DFT results

1. strontium hexafluorotitanate in #166, (0001)-plane biaxial strain: -2.25%: LDA mean high-frequency relative permittivity 2.745, direction-averaged n(0) 1.657, birefringence (ne − no) 0.042
2. SrPtGe3 in I4mm: SOGGA V/N 20 Å³/atom
3. CaLaRh₂ in #123: HSE03+SOC computed E_gap 0.0 eV
4. Ba2Sb2O5 in P21/c: DD-PBE0 computed lowest direct bandgap 3.248 eV
5. Pd₃In in #221: mBEEF V/N 16 Å³/atom
6. YZr2Al in P4/mmm: r2SCAN room-temperature resistivity 52 μΩ-cm
7. SrMg2P2 in P-3m1: HSE06 computed lowest direct bandgap 3.001 eV
8. NbMo2C2 in R-3m: LDA DOS within ~0.2 eV of EF 0.517 states/eV per atom
9. Ti₂Ga in #139: rSCAN (remark: doubtful: it includes the strain energy of another functional's geometry) formation energy -0.4 eV per atom; vs experiment: Ti2Ga (P63/mmc): formation enthalpy -117 kJ/mol (give or take 0.015, by high-temperature direct synthesis calorimetry)
10. L12 Ni₃Ge in #221: HISS V/N 11 Å³/atom
11. CsLiZnTe2 in I-4m2: HSE06 computed lowest direct bandgap 2.401 eV, directional harmonic mean hole mass ⟨1/mh*⟩⁻¹ 0.488 m0
12. EuAgSF in #129: PBEsol+SOC DOS within ~0.2 eV of EF 1.415 states/eV per atom, largest local magnetic moment (spin contribution) 6.523 Bohr magnetons, magnitude of the largest atomic orbital magnetic moment 0.324 Bohr magnetons
13. ordered CsCl₀.₂I₀.₈ in #71: PET-MAD-S 1.6 (machine-learned potential) shear modulus (VRH average) 5.07 GPa, E_VRH 12.85 GPa, VRH Poisson's ratio 0.268, isotropic aggregate VP 2.092 km/s, S-wave velocity of the polycrystalline material 1.178 km/s, Debye temperature ΘD from the average sound velocity 102.7 K
14. HfSeH₂ in #160: PET-OMAD-S (machine-learned potential) bulk modulus B 124 GPa
15. 9R perovskite barium metasilicate, (112̄0)-plane biaxial strain: +2.4%: PBEsol strain energy per atom 13.69 meV per atom, average in-plane normal stress (+ tensile, − compressive) 7.482 GPa
16. NaSnGaF6 in P3: TASK (remark: doubtful) directional harmonic mean hole mass ⟨1/mh*⟩⁻¹ 6.315 m0